{"formula": "FeSeS", "sg": "Pmn21", "xc": "PBE", "hole effective mass (harmonic mean over directions) [m0]": 0.775}
{"formula": "Al2Ga2P3As", "sg": "Amm2", "case": "1:1 superlattice", "xc": "mBJ", "remark": "doubtful", "conduction-band effective mass [m0]": 0.30}
{"formula": "In2PAs", "sg": "P-4m2", "xc": "PET-OMat-S (machine-learned potential)", "ΔH_f [eV/atom]": -0.23}
{"formula": "GeC3", "sg": "P-4m2", "xc": "PBEsol+D3", "V/N [Å³/atom]": 8.5}
{"formula": "MnFeCo2Pd2Ni2", "sg": "Pmmm", "case": "2 + 2 superlattice", "xc": "PBEsol", "V/N [Å³/atom]": 11.9}
{"formula": "tungsten disulfide (WS2)", "case": "freestanding sheet", "xc": "optB88-vdW", "ΔH_f [eV/atom]": -0.96}
{"formula": "PtAu", "sg": "Cmme", "case": "4 + 4 superlattice", "xc": "SCAN", "density of states within about 0.4 eV of the Fermi energy [states/eV per atom]": 0.655}
{"formula": "TaWSi2C4", "sg": "I-4", "case": "1:1 superlattice", "xc": "PBEsol", "V/N [Å³/atom]": 11.8}
{"formula": "platinum disulfide (PtS2)", "case": "freestanding sheet, bilayer, 0° twist, S atop S", "xc": "PBE+D3(BJ)", "EA [eV]": 4.65}
{"formula": "PdIr", "sg": "P-3m1", "case": "4:4 superlattice", "xc": "PET-OMAD-S (machine-learned potential)", "V/N [Å³/atom]": 14.3}
{"formula": "Ruddlesden–Popper Li2SrNb2O7", "sg": "I4/mmm", "xc": "SevenNet-l3i5 (machine-learned potential)", "V/N [Å³/atom]": 12.4, "lab value": "volume = 11.76 Å³/atom (diffraction)"}
{"formula": "Sr2BiTaO6", "sg": "Amm2", "xc": "PBEsol", "remark": "doubtful", "conduction-band effective mass [m0]": 1.63}
{"formula": "defect chalcopyrite mercury thiogallate", "sg": "I-4", "xc": "r2SCAN+D3(BJ)", "remark": "doubtful: it includes the strain energy of another functional's geometry", "ΔH_f [eV/atom]": -0.75}
{"formula": "Mg2Pt2TlHgSi2", "sg": "P3m1", "case": "2:2 superlattice", "xc": "PBE", "ρ_calc [g cm⁻³]": 8.967, "mean nearest-neighbour distance [Å]": 2.675, "cell parameter a [Å]": 4.198, "lattice constant c [Å]": 21.83, "avg. distance from Hg to its 11 NNs [Å]": 2.960, "avg. distance from Tl to its 11 NNs [Å]": 3.434}
{"formula": "titanium diselenide (TiSe2)", "case": "freestanding sheet", "xc": "optB88-vdW", "density of states within about 0.2 eV of the Fermi energy [states/eV per atom]": 0.300}
{"formula": "HfGeSi", "sg": "F222", "xc": "WC", "remark": "doubtful: it includes the strain energy of another functional's geometry", "ΔH_f [eV/atom]": -0.54}
{"formula": "YMnCo", "sg": "Imma", "xc": "RPBE", "calculated band gap E_g [eV]": 0.00}
{"formula": "In2GaAlAs2P2", "sg": "Pmm2", "case": "1:1 superlattice", "xc": "LDA", "ρ_calc [g cm⁻³]": 4.764, "mean nearest-neighbour distance [Å]": 2.430, "cell parameter a [Å]": 4.030, "lattice constant b [Å]": 8.115, "lattice constant c [Å]": 5.735, "avg. distance from As to its 4 NNs [Å]": 2.509}
{"formula": "scandium nitride (ScN)", "sg": "Fm-3m", "xc": "PET-OMat-S (machine-learned potential)", "V/N [Å³/atom]": 11.5, "lab value": "volume = 11.39 Å³/atom (diffraction)"}
{"formula": "WSSe", "case": "freestanding sheet", "xc": "HSE06", "remark": "doubtful", "ionization energy [eV]": 5.42}
{"formula": "SnGe3TeSe2S", "sg": "Pm", "case": "1:1 superlattice", "xc": "rev-vdW-DF2", "ΔH_f [eV/atom]": -0.28}
{"formula": "cadmium germanium nitride (CdGeN2)", "sg": "P3m1", "xc": "MS2", "density of states within about 0.4 eV of the Fermi energy [states/eV per atom]": 0.101}
{"formula": "Au2AlPbO4", "sg": "P-3m1", "case": "1:1 superlattice", "xc": "SevenNet-0 (machine-learned potential)", "V/N [Å³/atom]": 14.3}
{"formula": "magnesium silicon nitride (MgSiN2)", "sg": "P3m1", "xc": "r2SCAN", "calculated band gap E_g [eV]": 1.89, "lab value": "MgSiN2 (Pna21): band gap = 5.6 eV (X-ray emission and absorption)"}
{"formula": "tantalum disulfide (TaS2)", "case": "freestanding sheet", "xc": "LDA", "WF [eV]": 6.09}
{"formula": "RuPtIr2Co2", "sg": "Pm", "case": "1:1 superlattice", "xc": "SevenNet-l3i5 (machine-learned potential)", "isotropic shear modulus μ (Hill approximation) [GPa]": 95.17, "polycrystalline Young's modulus (Hill) [GPa]": 253.0, "Hill-averaged Poisson ratio": 0.329, "polycrystalline longitudinal sound velocity [km s⁻¹]": 4.809, "transverse wave speed c_T in a polycrystalline solid [km s⁻¹]": 2.427, "Debye temperature from elastic wave velocities [K]": 338.8}
{"formula": "cobalt dioxide (CoO2)", "case": "freestanding sheet, bilayer, 0° twist, O atop O", "xc": "LDA+U", "EA [eV]": 7.68}
{"formula": "La2ScAlO6", "sg": "P4/mmm", "case": "1:1 superlattice", "xc": "PBE", "hole effective mass (harmonic mean over directions) [m0]": 0.767}
{"formula": "MgCdZn2Te4", "sg": "P3m1", "case": "1 + 1 superlattice", "xc": "PBEsol", "conduction-band effective mass [m0]": 0.10}
{"formula": "TaSnC2", "sg": "P63mc", "xc": "PBEsol", "calculated band gap E_g [eV]": 0.00}
{"formula": "ZnCdTe2", "sg": "P3m1", "case": "1:1 superlattice", "xc": "PBEsol", "hole effective mass (harmonic mean over directions) [m0]": 0.152}
{"formula": "MnFeNi", "sg": "I4mm", "xc": "PET-OMat-S (machine-learned potential)", "stiffness matrix element C44 [GPa]": 108.8, "frequency of the highest optical mode at Γ in the computed cell [1/cm]": 232.2, "Hill-averaged Poisson ratio": 0.245, "polycrystalline longitudinal sound velocity [km s⁻¹]": 4.590, "transverse wave speed c_T in a polycrystalline solid [km s⁻¹]": 2.668, "Debye temperature from elastic wave velocities [K]": 392.9}